DFT results

| formula | symmetry | case | functional | remark | net magnetization [μB/atom] | experimental value |
|---|---|---|---|---|---|---|
| trigonal MnHgSSe | P3m1 | pressurized to 1 GPa | PBEsol | - | 1.24 | - |
| tetragonal V3Fe3Co2 intermetallic | P-4m2 | -0.5% isotropic strain within the (001) plane | r²SCAN | doubtful | 1.10 | - |
| V2MoO6 | P42/mnm | - | PBEsol | - | 0.03 | - |
| CrGa4 | C2/m | +2% biaxial strain in the (001) plane | PBEsol | - | 0.00 | - |
| cubic Cs2TlMnF6 (cesium thallium manganese fluoride) | Fm-3m | - | revPBE | - | 0.40 | - |
| TiNbCrN3 | P3m1 | - | LDA | - | 0.34 | - |
| SrFe2ZrO6 | P4/mmm | - | LDA | - | 0.38 | - |
| tetragonal MnPtSb (manganese platinum antimonide) | P42/mmc | - | SCAN | - | 1.52 | MnPtSb (F-43m): net moment = 1.37 μB/atom (at 2 K, by SQUID magnetometry, on a single crystal) |
| orthorhombic FeB (iron boride) | Pnma | -1.5% [100] uniaxial strain | PBE | - | 0.55 | unstrained FeB (beta-FeB type, Pnma): saturation moment per atom = 0.55 μB (4 K, magnetometry) |
| rhombohedral Fe3Co3Si2 (iron cobalt silicide) | R3m | -4.5% isotropic strain within the (0001) plane | PBEsol | - | 1.27 | unstrained Fe1.5Co1.5Si (alloy, Fm-3m): saturation moment per atom = 1.405 μB (1.8 K, SQUID magnetometry) |
| orthorhombic Li2V3O7 (lithium vanadium oxide) | Fmmm | - | r²SCAN | - | 0.25 | - |
| SnCoVO4 | Imma | - | r²SCAN | - | 0.01 | - |
| rhombohedral LaCeH6 (lanthanum cerium hydride) | R-3m | - | PBE | - | 0.13 | - |
| monoclinic NiPS3 | C2/m | biaxially strained by +1% in the (001) plane, cell otherwise fixed | r2SCAN+rVV10 | - | 0.00 | - |
| CrCl3 (chromium chloride) | - | nanosheet | revTPSS | - | 0.00 | - |
| rhombohedral TiBiFe2O6 (titanium bismuth iron oxide) | R3 | pressurized to 3 GPa | PBE | - | 0.01 | - |